Relaxed structures from a DFT study of Au on Al's site in Y3Al5O12 (Ia-3d)

They can include metastable forms and reference structures, such as a clean host or a free molecule. Learned potentials proposed many of the starting structures, and made any amorphous part.

A periodic cell (Al19AuO48Y12, charge +2, net moment 2 μB), relaxed in DD-RSH-CAM with forces of up to 0.34 eV/Å left:
80
Lattice="6.0052 6.0052 -6.0052 6.0052 6.0052 6.0052 6.0052 -6.0052 -6.0052" pbc="T T T"
O 11.645 0.593 -10.2
Al 10.495 0.002 -9.007
O 13.162 2.513 -8.668
O 9.354 1.188 -8.407
Al 11.952 2.99 -7.524
O 8.399 3.383 -7.217
O 7.805 -0.398 -6.556
O 12.649 4.174 -6.452
O 6.571 -4.202 -6.382
O 11.419 1.755 -6.388
Al 12.105 5.884 -6.089
Al 9.043 -1.525 -5.987
Y 9.01 1.496 -6.01
Al 9.012 4.506 -6.016
Y 15.028 4.515 -5.986
Al 6.031 -0.027 -5.885
O 6.625 1.798 -5.626
O 13.811 6.397 -5.493
O 10.214 -0.368 -5.393
O 7.826 5.676 -5.374
O 8.449 -2.699 -4.797
O 14.434 2.622 -4.804
O 9.614 3.358 -4.835
Y 5.972 -3.03 -4.489
Y 12.098 2.882 -4.531
Al 6.01 3.005 -4.507
O 11.906 5.123 -4.334
O 12.377 0.537 -4.235
O 6.376 -0.574 -4.149
Au 10.474 6.184 -3.743
O 8.648 1.252 -3.595
O 15.381 4.791 -3.607
O 4.809 2.417 -3.37
O 7.213 3.621 -3.357
O 13.212 8.41 -3.324
O 9.133 7.392 -3.247
Al 9.073 3.023 -3.069
Y 4.492 -0.036 -2.995
Y 10.515 0.047 -2.984
Al 7.499 0.088 -2.973
Y 7.419 5.918 -2.951
Y 13.552 5.943 -2.968
Al 14.99 8.989 -3.004
Al 8.911 -2.793 -2.942
O 10.835 2.422 -2.672
O 4.734 -2.413 -2.641
O 13.281 3.566 -2.597
O 9.465 4.895 -2.603
O 2.634 1.196 -2.453
O 8.629 -1.108 -2.377
O 5.609 5.377 -1.788
O 6.35 0.68 -1.746
Y 6.04 3.018 -1.55
O 11.823 6.713 -1.628
Al 12.002 3.044 -1.51
Y 12.061 9.115 -1.471
O 8.494 2.724 -1.253
O 3.662 3.34 -1.198
O 9.545 8.652 -1.226
O 4.213 -0.36 -0.624
O 10.238 0.376 -0.594
O 7.789 6.296 -0.59
O 11.415 4.233 -0.342
Y 2.831 1.504 -0.233
Al 11.992 0.015 0.015
Al 9.027 1.528 -0.043
Al 5.969 5.957 0.005
Al 8.994 7.484 -0.022
Y 9.048 4.505 0.055
O 6.496 4.073 0.358
O 11.428 10.237 0.382
O 10.223 6.377 0.603
O 5.237 1.493 0.86
O 9.594 2.623 1.208
Al 5.955 2.978 1.607
O 8.633 4.78 2.376
O 4.765 3.645 2.71
Al 7.504 5.976 2.975
Al 9.04 9.008 2.968
O 6.4 5.441 4.232
